Computed values

- pyrite-type CdSe2 in Pa-3: PBE (remark: doubtful: it includes the strain energy of another functional's geometry) enthalpy of formation -0.33 eV per atom
- ZrSn3Te8 in R-3m: r2SCAN enthalpy of formation -0.33 eV per atom
- WSe3 in Pm-3m, #221: WC enthalpy of formation 0.24 eV per atom
- TaTiBa2O6 in P4/mmm, #123: r2SCAN (remark: doubtful: it includes the strain energy of another functional's geometry) enthalpy of formation -3.31 eV per atom
- InLiF4 in R-3m, #166: LDA (remark: doubtful: it includes the strain energy of another functional's geometry) enthalpy of formation -2.74 eV per atom
- WTiCN in R3m, #160: PET-OMat-S (machine-learned potential) enthalpy of formation -0.70 eV per atom
- NiPtGe in Amm2, #38: r2SCAN enthalpy of formation -0.33 eV per atom
- YAlO3 in R-3c, started as R3c: MACE-MPA-0 (machine-learned potential) enthalpy of formation -3.43 eV per atom; vs measured: YAlO3 (perovskite, Pnma): formation enthalpy -1813.4 kJ/mol (298 K)
- MoSiC2 in R3m: PBE enthalpy of formation 0.25 eV per atom
- MnCoCS in Pmn21, #31: PBEsol enthalpy of formation -0.07 eV per atom
- TiO2 in P3121: r2SCAN+rVV10 (remark: doubtful: it includes the strain energy of another functional's geometry) enthalpy of formation -3.21 eV per atom; vs measured: TiO2 (tetragonal (γ)): formation enthalpy -944 kJ/mol, or -3.26 eV/atom (298 K)
- TiPd5 in F-43m: PET-OMat-S (machine-learned potential) enthalpy of formation -0.17 eV per atom
- VZrC2 in P4/mmm, #123: MACE-MPA-0 (machine-learned potential) enthalpy of formation -0.47 eV per atom
- Mn2SrO4 in C2/c, #15: PBE enthalpy of formation -2.08 eV per atom
- TaZrCSi in R3m, #160: PET-OMat-S (machine-learned potential) enthalpy of formation -0.59 eV per atom
- Ta4Nb2N3 in C2/m: PBEsol (remark: doubtful: it includes the strain energy of another functional's geometry) enthalpy of formation -1.06 eV per atom
- PtSeTe in P3m1, #156: LAK (remark: doubtful: it includes the strain energy of another functional's geometry) enthalpy of formation -0.33 eV per atom
- β-Sn3N4 in P63/m, #176, started as P63: PBEsol (remark: doubtful) enthalpy of formation 0.22 eV per atom
- LiFeS2 in C2/m: PET-OMat-S (machine-learned potential) enthalpy of formation -0.73 eV per atom
- LaCrO3 in P63/mmc: PBE enthalpy of formation -2.54 eV per atom; vs measured: LaCrO3 (Pnma): formation enthalpy -1536 kJ/mol (298.15 K, from solid-state cell emf measured at 875-1175 K)
- VZr2HfO8 in Pmm2, #25: r2SCAN (remark: doubtful: it includes the strain energy of another functional's geometry) enthalpy of formation -3.34 eV per atom
- In2ScYN4 in R-3m, #166, R-3m order with 33% unlike pairs: PET-MAD-S 1.6 (machine-learned potential) enthalpy of formation -1.01 eV per atom
- Ir2Se3Te in P3m1: PBE (remark: doubtful: it includes the strain energy of another functional's geometry) enthalpy of formation 0.14 eV per atom
- ScInN2 in P3m1, #156: PBEsol (remark: doubtful: it includes the strain energy of another functional's geometry) enthalpy of formation -0.88 eV per atom